Formula & Symmetry & Case & observed & Method & Remark & Result \\
\hline
TiGeO$_{4}$ & P2$_{1}$2$_{1}$2, #18 & neutral oxygen vacancy (next to 2 Ge and 1 Ti), 24-atom simulation cell, with respect to the elemental phases & - & MACE-MPA-0 (machine-learned potential) & - & formation energy 3.63 eV \\
(001) Ti$_{6}$CO$_{2}$ surface & Pnnm, #58 & 4.4 Å thick & - & r²SCAN+D3(BJ)-ATM & - & work function Φ 3.31 eV \\
NbCo4Al & F-43m & Zn substituting for Al, 1 in 4 & - & r²SCAN & - & a-axis lattice constant 6.687 angstrom; mean dopant–neighbour distance over the 16 closest atoms 2.791 angstrom; atomic volume change ΔΩ/Ω$_{0}$ -0.092 % \\
SnFe$_{3}$ & - & (10-10)-oriented film, thickness ~9 Å, Ge replacing the outermost Sn atoms & - & HSE06 & - & net magnetic moment μ 2.06 Bohr magnetons per atom \\
Rh$_{5}$La$_{2}$B$_{4}$ & Fmmm, #69 & - & volume = 14.17 Å³/atom (diffraction) & r²SCAN & - & mean atomic volume 14.3 Å³ per atom \\
Pt$_{2}$IrY$_{3}$Mg$_{3}$ & P31m, #157 & neutral iridium interstitial, 27-atom simulation cell, with respect to the elemental phases & - & r²SCAN & - & formation energy 1.71 eV \\
(001) Ru$_{2}$W surface & I4$_{1}$/amd, #141 & 5.9 Å thick & - & r²SCAN & - & work function Φ 4.95 eV \\
scandium(III) telluride (Sc$_{2}$Te$_{3}$) & R-3c, #167 & - & - & r²SCAN & doubtful & average electron effective mass 0.75 m_e \\
Y3PdIn2Al3 & P-62m & (10-10) surface, 6.2 Å film & - & r²SCAN & - & γ$_{surf}$ 1.26 J/m² \\
(110) Mo$_{4}$W$_{3}$Nb$_{4}$ surface & C2/m, #12 & 4.4 Å thick & - & HSE06 & - & theoretical E$_{g}$ 0.00 eV \\
Ga$_{3}$In$_{5}$P$_{3}$As$_{5}$ & Pmm2, #25 & - & - & HSE06 & - & theoretical largest energy gap near the Fermi level 0.847 eV; theoretical electronic gap between occupied and empty levels 0.847 eV \\
Au$_{2}$IrSc & P4/mmm, #123 & titanium at the scandium position, 1 of 8 replaced & - & r²SCAN & - & D(E) averaged from about 0.4 eV below to about 0.4 eV above E$_{F}$ 0.261 states/eV per atom \\
(110) BeGeN$_{2}$ surface & I-42d, #122 & 4.4 Å thick & - & PBEsol & - & conduction band minimum below the vacuum level 4.66 eV \\
Sn$_{5}$Ag$_{6}$ & C2/m, #12 & neutral tin vacancy (4-fold site), supercell size: 33 atoms & - & r²SCAN+SOC & - & D(E) averaged from about 0.4 eV below to about 0.4 eV above E$_{F}$ 0.343 states/eV per atom \\
Nb2VMo & Fm-3m & (110) surface, 6.7 Å film & - & r²SCAN & - & D(E) averaged from about 0.2 eV below to about 0.2 eV above E$_{F}$ 1.234 states/eV per atom \\
(10-10) Al$_{3}$PAs$_{2}$ surface & P6$_{3}$mc, #186 & 10.3 Å thick & - & HSE06 & - & theoretical E$_{g}$ 2.17 eV \\